With PBE, we obtain for tetragonal ordered Hf0.5Zr0.5O2 (P-4m2) a Young's modulus E in the Hill approximation of 132.6 GPa and a VRH Poisson's ratio of 0.373.
Experimentally, Nb (Im-3m) has a C44 of 28.7 GPa (single crystal, 300 K), a Poisson's ratio of 0.38 (bcc, 293 K), a longitudinal speed of sound of 4.92 km/s (polycrystal, 293 K), a transverse speed of sound of 2092 m/s (293 K) and a Debye temperature of 276 K (calorimetric, low-temperature limit). With r2SCAN, we obtain for columbium (Nb) a C44 of 10.06 GPa, a VRH Poisson's ratio of 0.444, a v_L (polycrystal) of 4.931 km/s, a S-wave velocity of the polycrystalline material of 1.571 km/s and a θ_D from elastic constants of 202.2 K.